Task: estimate the GGA-PBEsol result for KHgCl3 (Pm-3m).
Answer: DOS within ~0.2 eV of E_F 0.088 states/eV per atom

Q: What does MACE-MPA-0 (machine-learned potential) give for RuCo3 (P-6m2)?
A: The volume per atom is 12 Å3/atom.

Q: What does GGA-PBE give for GeSc2SeTe3 (Imm2) (ε_biax = +4.5% in the (100) plane)?
A: The harmonic average of the effective mass of holes over crystal directions is 0.263 m₀, the strain energy is 30.30 meV/atom and the mean in-plane normal stress in the tension-positive convention is 3.243 GPa.

Q: What does GGA-PBEsol give for beta-Ge3N4 (P6_3/m) (ε = +3% along [0001], all other strain components zero)?
A: The electron effective mass m* is 0.22 m₀.

Q: What does r²SCAN give for ordered In0.5Al0.5P (P3m1) (in the InAlAs2 lattice)?
A: The VRH shear modulus G is 38.80 GPa, the Hill-averaged Young's modulus is 91.55 GPa, the elastic constant C11 is 102.7 GPa, the elastic constant C12 is 24.62 GPa and the elastic constant C13 is 13.71 GPa.

Task: estimate the LAK result for Cs2PbZnBr6 (I4/m).
Answer: computed smallest direct gap 3.134 eV

Q: What does r2SCAN+D4 give for In2O3 (Pnma) (remark: doubtful: it includes the strain energy of another functional's geometry)?
A: The heat of formation is -1.7 eV/atom.
Experimentally, In2O3 (Ia-3) has a formation enthalpy of -925.8 kJ/mol (298 K, Kubaschewski thermochemical tables).

Q: What does GGA-PBE give for BiAlO3 (R3m) (under uniaxial strain of -0.75% in the [11-20] direction)?
A: The computed smallest direct gap is 2.936 eV.

Task: estimate the GGA-PBEsol result for ordered Hf0.5Zr0.5O2 (P-4m2) (under +3.6% shear between [001] and [110]).
Answer: mean nearest-neighbor separation 2.063 Å, minimum distance from Hf to its nearest neighbors 2.056 Å and distance from Hf to its farthest first-shell neighbor 2.066 Å

Q: What does GFN1-xTB (tight binding) give for ordered Si2.5Ge1.5C (I-4m2) (ε_biax = +3% in the (001) plane)?
A: The computed band gap E_g is 0.0 eV.

Q: What does GGA-PBE give for CdGa2O4 (I-4) (at 4 GPa)?
A: The electron effective mass m* is 0.26 m₀.

Task: estimate the GGA-PBEsol result for RbLaSn2O6 (I-42m).
Answer: heat of formation -2.2 eV/atom